Calculated properties

Calculations on LiSrSb (space group P4/nmm) with HSE06 hybrid DFT yield a V/N of 27.7 Å³/atom. Experiment gives LiSrSb (Pnma) a volume of 27.29 Å³/atom (diffraction).

With PET-OMAD-S (machine-learned potential), we obtain for GaAl2PAs2 (space group Immm) a heat of formation of -0.20 eV atom⁻¹.

With HSE06 hybrid DFT, we obtain for SmNi4Sn2 (space group I4/mcm) a magnetization M of 0.87 μB/atom.

Calculations on a neutral Fe-on-Ni antisite (site 6 of 9) in Fe3Co3PdNi9 (space group Pm) (32-atom cell) with HISS yield a density of states N(E) averaged over approximately E_F ± 0.4 eV of 0.224 states/eV per atom, a degree of spin polarisation around E_F of -15.04 %, a net μ_spin per cell of 48.22 Bohr magnetons and a largest on-site spin moment of 3.438 Bohr magnetons.

Calculations on a neutral Zr-on-Ru antisite in ZrRuAu2 (space group P4/mmm) (32-atom cell) with DFT (PBEsol) (remark: doubtful) yield a density of states N(E) averaged over approximately E_F ± 0.4 eV of 0.405 states/eV per atom.

Calculations on the (11-20) surface plane of NbCoGe (space group P63mc) (6.0 Å thick) with DFT (PBEsol) yield a vacuum work function of 4.66 eV.

Calculations on SrAg2GeSi (space group I4mm) with r2SCAN meta-GGA yield an a-axis lattice constant of 4.417 angstrom and a cell length c of 10.66 angstrom.

With r2SCAN meta-GGA, we obtain for the (100) surface plane of BaMgS2 (space group Pnma) (3.6 Å thick) a CBM depth below vacuum of 1.94 eV.

Calculations on a Hg-on-Ga substitution (Hg_Ga) in alpha-copper gallium oxide (14.3% Hg doping) with DSH (remark: doubtful: the run may have ended in a false, metastable or unconverged electronic or spin state) yield a computed largest spacing between adjacent energy levels near the Fermi level of 0.275 eV and a largest on-site spin moment of 0.332 Bohr magnetons. As measured, undoped CuGaO2 (R-3m) has a band gap of 2.55 eV (powder, optical absorption).

Calculations on the (001) surface plane of PbTe2 (space group Pa-3) (11.4 Å thick) with r2SCAN meta-GGA yield a CBM depth below vacuum of 3.77 eV.

With r2SCAN meta-GGA, we obtain for the (11-20) surface plane of Sc2InSe (space group R-3m) (7.3 Å thick) a computed E_gap of 0.00 eV.

Calculations on a neutral native C interstitial (C_i) in MgLa2CoC (space group P4/mmm) (supercell size: 30 atoms, reference: pure elements) with HSE06 hybrid DFT (remark: doubtful: it includes the strain energy of another functional's geometry) yield a ΔE_f of -0.21 eV.

With r2SCAN+rVV10, we obtain for a 2D sheet of CdMn2Br6 (space group C2/m) (1 monolayer) a cleaving energy of 0.20 J/m2.

Calculations on the (11-20) surface plane of YInSnBr6 (space group P312) (11.1 Å thick) with DFT (PBEsol) yield a CBM depth below vacuum of 3.32 eV.

Calculations on the (11-20) surface plane of LiBa2CuP2 (space group P-6m2) (8.6 Å thick) with SevenNet-l3i5 (machine-learned potential) yield a γ_surf of 0.59 J/m2.

Calculations on Ta5W2VC8 (space group Cm) with r2SCAN+SOC yield a density of states N(E) averaged over approximately E_F ± 0.4 eV of 0.333 states/eV per atom.

Calculations on potassium trifluorostannate(II) (KSnF3) (space group R-3) with HSE06 hybrid DFT yield a computed smallest valence-to-conduction band gap at the same k-point of 5.195 eV.

With r2SCAN meta-GGA, we obtain for SrRu2O6 (space group P-31m) an a-axis lattice constant of 5.257 angstrom and a cell length c of 5.117 angstrom. When it is measured, a = 5.207, c = 5.222 Å (7.5 K, neutron powder diffraction).

With HSE06+D3(BJ), we obtain for RhTeCl (space group C2/m) a computed E_gap of 1.66 eV. As measured, it has a band gap of 0.7 eV (295 K, transmission EELS excitation onset).

With r2SCAN meta-GGA, we obtain for neutral Li in an interstitial position (Li_i) in Ba3InS4Cl (space group I4/mcm) (supercell size: 36 atoms, reference: pure elements) a ΔE_f of 0.67 eV.

With r2SCAN meta-GGA, we obtain for a (0001) film of HfPd3 (about 12 Å thick, with Ag for the outermost Pd) a vacuum work function of 4.80 eV.

Calculations on Mg substituting for Sr in tetragonal SrHfO3 (space group I4/mcm) (1 in 6) with PBEsol0 yield a computed largest spacing between adjacent energy levels near the Fermi level of 6.492 eV and a computed occupied-unoccupied gap of 6.492 eV. Experimentally, undoped SrHfO3 (cubic perovskite, Pm-3m) has a band gap of 6.1 eV.

Calculations on a 2D sheet of Hf4ZrSTe9 (space group Cm) (2-layer) with rVV10 yield a cleaving energy of 0.42 J/m2.

With r2SCAN+SOC, we obtain for a neutral N vacancy (site 1 of 6) in TiVW4N6 (space group Pm) (24-atom cell) a density of states N(E) averaged over approximately E_F ± 0.4 eV of 0.316 states/eV per atom.